DFT results

crystal & space group & system & method & remark & cell volume per atom [Å3/atom] & observed \\
\hline
intermetallic MnPt5Ga4 & #123 & - & HSE & - & 15.0 & - \\
manganese cobalt oxide MnCoO4 & #4 & - & rVV10 & doubtful & 10.4 & - \\
BaSrMgS2I2 & Cmcm & - & HSE & - & 30.9 & - \\
copper indium selenide & #115 & - & PET-OMat-S (machine-learned potential) & - & 25.4 & CuInSe2 (I-42d): volume 24.26 Å³/atom (diffraction) \\
Sn3HfO8 & C222 & - & SG4 & - & 13.8 & - \\
CoSn2 & I4/mcm & - & SevenNet-0 (machine-learned potential) & - & 18.6 & volume 18.42 Å³/atom (diffraction) \\
MgHf2Ni4Al & P-3m1 & +0.5% biaxial strain in the (10-10) plane & GGA-PBEsol & - & 14.5 & - \\
KAg2PCl6 & R3 & - & GGA-PBEsol & - & 27.0 & - \\
lead hafnium niobium oxide Pb2HfNbO6 & #123 & ordering with P4/mmm symmetry, 67% of pairs unlike & CHGNet 0.3.0 (machine-learned potential) & - & 14.1 & - \\
bromoform (CHBr3) & #173 & under an applied pressure of 2 GPa & r²SCAN+D3(BJ) & - & 20.8 & - \\
UAs & Pm-3m & - & GGA-PBEsol & - & 20.5 & UAs (Fm-3m): volume 23.96 Å³/atom (diffraction) \\
double perovskite Ba2MgUO6 & - & +1% equibiaxial strain in (111) & GGA-PBEsol & - & 14.7 & - \\
cesium scandium selenide CsScSe2 & #15 & - & SevenNet-l3i5+D3(BJ) (machine-learned potential) & - & 38.4 & - \\
HgZn4S2Te3 & #160 & -1% equibiaxial strain in (0001) & BEEF-vdW & - & 27.2 & - \\
niobium palladium silicide NbPdSi & #62 & -1.2% equibiaxial strain in (010) & r²SCAN & - & 14.9 & - \\
ScCuP2Se6 & #163 & - & rev-vdW-DF2 & - & 23.1 & - \\
Ir6InAl & P4/mmm & - & r²SCAN & - & 14.8 & - \\
manganese boride Mn3B4 & #71 & - & GGA-PBEsol & - & 7.7 & volume 8.24 Å³/atom (diffraction) \\
ordered W0.75Mo0.25O3 & #25 & - & GGA-PBEsol & - & 13.9 & - \\
ordered Mg0.5Hg0.5Te & #31 & -1.5% axial strain in the [010] direction & r²SCAN & - & 34.4 & - \\
TaAs & P63/mmc & - & LDA & - & 20.9 & - \\
Cd3Zn3S2Se4 & Cm & - & GGA-PBEsol & - & 24.1 & - \\
rubidium technetium oxide Rb3TcO4 & #121 & - & MACE-MPA-0 (machine-learned potential) & - & 22.3 & - \\
intermetallic La2NiGa10 & #139 & +2% equibiaxial strain in (100) & PET-OMAD-S (machine-learned potential) & - & 18.9 & - \\